Calculated properties

MgHfSi2O7 in C2, +2.4% biaxial strain in the (010) plane | r2SCAN+D3(BJ)-ATM | mean electron mass: 0.60 electron masses
MgCdHgSe3 in P3m1, +1.6% biaxial strain in the (11-20) plane | HSE06@PBE | calculated smallest direct gap: 0.923 eV
rhombohedral ZnSiN2 in R3m | PBEsol | density: 4.822 g/cm³ | mean distance to the nearest neighbour: 1.779 Å | lattice constant a: 3.058 Å | lattice constant c: 15.49 Å | mean distance from the Si site to its 4 nearest neighbours: 1.821 Å
monoclinic Al6N5P in Cm, biaxial ε_∥ = -3%, (001) plane | r²SCAN | calculated band gap: 0.73 eV
trigonal Ba2NF in P-3m1, biaxial ε_∥ = +1.5%, (0001) plane | PBE | strain normal to the (0001) plane: -0.485 %
trigonal palladium telluride (PdTe2) in P-3m1, under an applied pressure of 8 GPa | PW91 | density of states within about 0.2 eV of the Fermi level: 0.454 states/eV per atom | mean Fermi velocity: 7.166 10⁵ m/s
cubic Re-Zn compound ReZn in Pm-3m, at the lattice parameters of MnZn | PBE | density of states within about 0.2 eV of the Fermi level: 0.791 states/eV per atom | mean Fermi velocity: 5.918 10⁵ m/s
orthorhombic ordered Ge0.5Si0.5O2 in Cmmm | PBEsol | volume: 8.7 Å³ per atom
Ga2BAl3N6 in P31m, -1% biaxial strain in the (0001) plane | PBEsol | volume: 9.7 Å³ per atom
orthorhombic tantalum tungsten molybdenum sulfide (Ta2WMoS8) in Pmm2, biaxial ε_∥ = -1%, (010) plane | r2SCAN+D3(BJ) | density of states within about 0.4 eV of the Fermi level: 0.382 states/eV per atom | energy relative to the unstrained cell: 3.618 meV/atom | mean in-plane stress, positive in tension: -2.976 GPa
tetragonal TiHfCN in P4/mmm | PBEsol | density of states within about 0.2 eV of the Fermi level: 0.299 states/eV per atom | mean Fermi velocity: 6.612 10⁵ m/s | shear modulus (Hill average): 203.0 GPa | Young's modulus (Hill average): 487.0 GPa | elastic constant C11: 506.8 GPa | elastic constant C12: 162.0 GPa
Cs2HfCl3I3 in R3m | SevenNet-l3i5 (machine-learned potential) | volume: 42.7 Å³ per atom
rhombohedral PbSnSeTe in R3m | vdW-DF | lowest optical phonon at the zone centre (negative if imaginary): 43.39 cm⁻¹
monoclinic ZrO2 | LDA | calculated smallest direct gap: 3.642 eV [measured: smallest direct gap 5.3 eV (monoclinic, electron energy loss spectroscopy)]
orthorhombic niobium zinc aluminum silicide (Nb4Zn3Al6Si3) in Pmm2, biaxial ε_∥ = +2%, (010) plane | MACE-MPA-0 (machine-learned potential) | energy relative to the unstrained cell: 8.222 meV/atom | mean in-plane stress, positive in tension: 4.225 GPa
NiRhCo2 in P3m1 | PBEsol | mean Fermi velocity: 2.793 10⁵ m/s | spin polarisation near the Fermi level: -34.03 % | largest spin moment on one atom: 1.715 μB | Drude plasma energy (mean over directions): 5.763 eV | Drude plasma energy (in the basal plane): 6.309 eV | Drude plasma energy (along c): 4.474 eV
MgZnO2 in C2/m | r2SCAN+rVV10 | hole mass (harmonic mean over directions): 1.087 m_e
monoclinic GeHf5N8 in Pm | PBE | energy of formation: -1.19 eV per atom
Cr2PI in Pmn21, +1% uniaxial strain along [001] | PBE | longest distance from Cr to its first shell of neighbours: 2.464 Å | mean transverse strain: -0.301 %
hexagonal cerium yttrium cobalt boride (CeYCo6B4) in P6/mmm | PBEsol | lowest optical phonon at the zone centre (negative if imaginary): 80.44 cm⁻¹
tetragonal InAl2NP2 in I-4m2 | LDA | calculated band gap: 0.28 eV
tetragonal GeSb2Se4 in I-4m2, under an applied pressure of 1 GPa | r²SCAN | calculated band gap: 0.00 eV
trigonal ordered MoSe1.5Te0.5 in P3m1, P3m1-ordered, unlike-pair fraction 24% | PET-OMat-S+D3(BJ) (machine-learned potential) | volume: 20.8 Å³ per atom
hexagonal ordered Si0.5Ge0.5 in P-6m2 | PET-OMat-S (machine-learned potential) | volume: 22.0 Å³ per atom